Simulation summary

We ran LDA (VWN) on L21 Co2FeIn and found that its net moment is 1.3 μB/atom. We ran PBEsol on cristobalite-type BAsO4 [I-4] (+1.5% biaxial strain in the (110) plane) and found that its volume is 12 Å³/atom. Experimentally, unstrained BAsO4 (I-4) has a volume of 11.26 Å³/atom (diffraction). We ran rev-vdW-DF2 on YNbSe2Te2 [P-6m2] and found that its density of states within about 0.2 eV of the Fermi level is 0.992 states/eV per atom. We ran r2SCAN on Fe [Fm-3m] (remark: doubtful) and found that its elastic constant C44 is 269.6 GPa, its Poisson's ratio (Hill average) is 0.255, its longitudinal speed of sound in a polycrystal is 7.750 km/s, its transverse speed of sound in a polycrystal is 4.442 km/s and its elastic Debye temperature is 683.5 K. Experiment gives Fe (Im-3m) a Poisson's ratio of 0.293 (293 K) and a longitudinal speed of sound of 5920 m/s, or 5.92 km/s (acoustic wave velocities). Experiment gives Fe (phase not stated) a transverse speed of sound of 3240 m/s, or 3.24 km/s (polycrystal, 293 K, isotropic, unbounded solid). Experiment gives Fe (α, Im-3m) a Debye temperature of 464 K (calorimetric, low-temperature limit). We ran LDA on Ti2N2O [Cmc21] (under uniaxial strain of +1.5% in the [100] direction, other dimensions fixed) and found that its energy relative to the unstrained cell is 2.100 meV/atom and its uniaxial stress, positive in tension is 2.859 GPa. When WMoO6 [P4cc] ((100) biaxial strain, ε = -1%) is calculated with r2SCAN (remark: without LO-TO splitting), the top optical phonon is 1059 cm-1. We ran r2SCAN on ScGa3N4 [P-6m2] and found that its theoretical band gap is 1.3 eV. When GeSi2N4 [Pm] (under an applied pressure of 6 GPa) is calculated with HSE06@PBE, the theoretical smallest direct gap is 5.650 eV. We ran PBEsol on NaPF6 [Fm-3m] and found that its volume is 15 Å³/atom. Measurements on it find a volume of 13.79 Å³/atom (diffraction). We ran SevenNet-0 (machine-learned potential) on IrPdNi2Ge4 [Pm] and found that its energy of formation is -0.4 eV/atom. We ran LDA on Mo3VS8 [P-6m2] ((0001) biaxial strain, ε = -4.5%) and found that its density of states within about 0.4 eV of the Fermi level is 0.216 states/eV per atom and its largest spin moment on one atom is 0.000 μB. When Cu3PS2Se2 [C2] (+6.75% shear deformation between [100] and [010]) is calculated with HSE06+D4, the theoretical band gap is 1.2 eV. We ran Stillinger-Weber (force field) on Hg5SSe3Te [Imm2] and found that its lowest optical phonon at the zone centre (negative if imaginary) is 33.74 cm⁻¹. When fluorite-type NiSi2 ((001) biaxial strain, ε = +1%) is calculated with PW91, the theoretical band gap is 0.0 eV. We ran TPSS on ZrSiC2 [P63mc] and found that its energy of formation is -0.1 eV/atom. We ran r2SCAN on WNi [P4/mmm] and found that its lowest optical phonon at the zone centre (negative if imaginary) is 173.0 cm⁻¹.